DFT-LDA run on Cu5ZnO8 in I-4m2, Cd substituting for Cu (4-fold site), 1 in 10 (remark: doubtful: the run may have ended in a false, metastable or unconverged electronic or spin state) finished: density of states within about 0.4 eV of the Fermi level = 0.972 states/eV per atom, net spin moment of the cell = 0.021 μB, largest spin moment on one atom = 0.002 μB
r2SCAN+rVV10 run on Na8SbSe7 in Cm, long dopant–dopant distance finished: interaction energy of the pair (negative for attraction) = -0.398 eV
r2SCAN meta-GGA run on InN8Sc5Y2 in C2/m, neutral scandium vacancy (site 3 of 3), simulation box of 32 atoms finished: mean outward shift of the defect site's first shell of neighbours = 0.175 Å, largest shift of a host atom = 0.210 Å
HSE06 hybrid DFT run on Y2IrSi2 in C2/m, (010) surface, 6.3 Å film finished: work function = 3.78 eV
r2SCAN+rVV10 run on FeMn2Sn in F-43m finished: net magnetic moment = 2.28 μB per atom [experimental value: FeMn2Sn (alloy, P63/mmc): saturation moment per atom = 1.045 μB (5 K, neutron powder diffraction)]
r2SCAN meta-GGA run on MgRhRuSi in F-43m, (110) face, film thickness 12.6 Å finished: work function = 4.34 eV
HSE06 hybrid DFT run on PdZn7 in Fm-3m, substitutional magnesium on the zinc site (next to 12 Zn), 1 out of 28 finished: substitution energy = 0.06 eV
r2SCAN meta-GGA run on Y4Sn3Si5 in C2 finished: density of states within about 0.4 eV of the Fermi level = 0.380 states/eV per atom
r2SCAN meta-GGA run on Hg3SSeTe in Imm2, substitutional arsenic on the sulfur site, 1 out of 5 finished: lattice constant a = 4.421 Å, lattice constant b = 4.416 Å, lattice constant c = 18.63 Å, mean distance from the doped site to its 4 nearest neighbours = 2.578 Å, change in volume per atom = 0.270 %
HSE06 hybrid DFT run on MnCo4Ni8 in C2/m finished: net magnetic moment = 1.34 μB per atom
DFT-LDA run on AsGa2In2Sb3 in Amm2, substitutional tin on the gallium site (next to 4 Sb), doped with 25% tin finished: calculated gap between filled and empty levels = 0.000 eV
r2SCAN meta-GGA run on Bi2O6Zn in P-31m, neutral bismuth self-interstitial, simulation box of 27 atoms finished: largest shift of a host atom = 2.195 Å